Computed values

Within PBE+D3, LaLuAl2O6 (I-42m, No. 121) (at 3 GPa) is found to have a calculated band-gap energy of 3.90 eV. When unstrained LaScO3 (Pnma) is measured, the band gap is 6.0 eV (onset of optical conductivity). Within r2SCAN, LaScO3 (C2/m) (-0.5% biaxial strain in the (100) plane) is found to have a calculated band-gap energy of 3.44 eV. Experimentally, CuTaS3 (Pnma) has an optical gap of 1.0 eV (roughly, at an unstated temperature, by diffuse reflectance, on a powder). Within r2SCAN, CuTaS3 (Pnma, No. 62) (+1.5% biaxial strain in the (001) plane, other dimensions held) is found to have a calculated band-gap energy of 0.71 eV. Within LDA, Au2AgSn (P-6m2, No. 187) (+1% biaxial strain in the (0001) plane) is found to have a calculated band-gap energy of 0.00 eV. SiSn (P63mc) was studied in GW (G₀W₀@PBE), where its calculated band-gap energy equals 0.62 eV. InGe2TaTe8 (Cm) (+0.75% uniaxial strain along [010]) was studied in optB88-vdW, where its calculated band-gap energy equals 0.00 eV. MgInNH2 (P-6m2, No. 187) was studied in WC, where its calculated band-gap energy equals 0.00 eV. Within HSE06, a sheet of MoSe2 is found to have a calculated band-gap energy of 2.10 eV. Hf3SnO8 (Pmm2) (+2% uniaxial strain along [100]) was studied in PBEsol, where its calculated band-gap energy equals 2.37 eV. Ge3Si5 (P3m1, No. 156) was studied in PBEsol, where its calculated band-gap energy equals 0.27 eV. Within PBEsol, 2H-CuInO2 (P63/mmc) (-1.6% biaxial strain in the (11-20) plane) is found to have a calculated band-gap energy of 0.47 eV. Within HSE06, ZrTiS4 (P-4m2) is found to have a calculated band-gap energy of 1.03 eV. Within HSE06@PBE, Mg2ZnO3 (P-3m1, No. 164) (+1.6% uniaxial strain along [0001]) is found to have a calculated band-gap energy of 4.87 eV. Measurements on unstrained NiSi (Pnma) find a band gap of 0 eV (metallic, no gap). orthorhombic NiSi (Pnma, No. 62) (+3% biaxial strain in the (001) plane, other dimensions held) was studied in r2SCAN, where its calculated band-gap energy equals 0.00 eV. B2 NbRu was studied in PBE+SOC, where its calculated band-gap energy equals 0.00 eV. Cd2SSe (Cm) was studied in HSE06@PBE, where its calculated band-gap energy equals 1.62 eV. Experiment gives unstrained NaCl (NaCl type, Fm-3m) a band gap of 8.5 eV. NaCl (-3% uniaxial strain along [111]) was studied in PBE, where its calculated band-gap energy equals 5.14 eV. Within PBE+U, HfGeO4 (P-42_1m, No. 113) is found to have a calculated band-gap energy of 2.28 eV. Within rev-vdW-DF2, Mo3VTe8 (P-6m2, No. 187) (+1.5% biaxial strain in the (0001) plane) is found to have a calculated band-gap energy of 0.00 eV. Within r2SCAN, Pt2Ni2SiGe3 (Pm) (+3% biaxial strain in the (010) plane, other dimensions held) is found to have a calculated band-gap energy of 0.00 eV. MoSiC2 (P3m1) was studied in optB86b-vdW, where its calculated band-gap energy equals 0.00 eV. Ti3HfCN3 (Amm2, No. 38) (+2.25% biaxial strain in the (100) plane) was studied in PBE, where its calculated band-gap energy equals 0.00 eV. Sc3In2Al3N8 (Cm, No. 8) (+2.25% biaxial strain in the (010) plane, other dimensions held) was studied in PBE, where its calculated band-gap energy equals 1.81 eV. BiTaF8 (Cmmm, No. 65) (at 1.5 GPa) was studied in HSE06@PBE, where its calculated band-gap energy equals 4.98 eV.